Computed values

* hexagonal chromium(I) hydride: r2SCAN+rVV10 shear modulus of a randomly oriented polycrystal 103 GPa, effective isotropic Young modulus Y 226 GPa, orientation-averaged Poisson's ratio 0.0924, elastic stiffness c11 221 GPa, elastic stiffness c12 10.4 GPa, elastic stiffness c13 40.3 GPa
* filled skutterudite LaRu₄Sb₁₂: AM05 elastic stiffness c33 210 GPa, elastic stiffness c44 41.8 GPa, elastic stiffness c66 41.8 GPa
* C (carbon) in Fd3̄m, #227: LAK lattice parameter a 3.573 Å [observed: a = 3.567 Å (diamond, 300 K)]
* o-Fe₇C₃ in Pnma, #62: B3LYP (remark: it relaxed far from the starting structure; perhaps far from converged in the k-mesh) shear modulus of a randomly oriented polycrystal 68.8 GPa, effective isotropic Young modulus Y 179 GPa, orientation-averaged Poisson's ratio 0.297, elastic stiffness c11 173 GPa, elastic stiffness c12 83.5 GPa, elastic stiffness c13 115 GPa
* Eu (europium) in Im3̄m, #229: vdW-DF-cx (remark: in its own antiferromagnetic order) magnetization M 0.00 μB/atom
* cotunnite (plumbous chloride) in Pnma, #62: HSE06+D3 mean atomic volume 25.5 Å³ per atom [observed: volume 25.91 Å³/atom (diffraction)]
* SrMgF4 in P21: HSE06+D3 calculated VBM–CBM gap 9.19 eV
* Cd2SiO4 in Fddd: vdW-DF-cx shear modulus of a randomly oriented polycrystal 41.6 GPa, effective isotropic Young modulus Y 112 GPa, orientation-averaged Poisson's ratio 0.349, elastic stiffness c11 187 GPa, elastic stiffness c12 68.1 GPa, elastic stiffness c13 132 GPa